Formula & Space group & Case & Theory & Result & experimental value \\
\hline
Ba1 Ca1 Mo2 O8 & #82 & - & r2SCAN & D$_{calc}$ 4.616 g cm⁻³; avg. NN distance r$_{NN}$ 1.915 angstrom; lattice parameter a 5.449 angstrom; lattice constant c 12.05 angstrom; mean bond length between the Ba site and its 8 nearest neighbours 2.689 angstrom & - \\
Cd3 Hg1 S4 & #38 & - & PET-OMAD-S (machine-learned potential) & average volume per atom 26.2 Å^3/atom & - \\
F4 La1 Li1 & #123 & - & DD-r²SCANH & computed E$_g$ 11.76 eV & - \\
Co1 Sb1 Sr1 & #194 & - & PBEsol & formation energy per atom -0.36 eV atom⁻¹ & - \\
S4 V5 & #87 & +2.4% (100) biaxial strain & LDA & N(E) within ~0.2 eV of E$_F$ 0.692 states/eV per atom & - \\
Mn2 Ti1 & #227 & ferromagnetic alignment & SCAN+rVV10 & total magnetic moment per atom 0.50 μB/atom & - \\
2H-ZnS & - & input structure: wurtzite (B4) & PBEsol & average volume per atom 19.2 Å^3/atom & volume = 19.81 Å³/atom (diffraction) \\
Bi2 Ca1 O6 & #162 & - & r2SCAN & reciprocal of the direction-averaged inverse hole effective mass 3.598 mₑ & - \\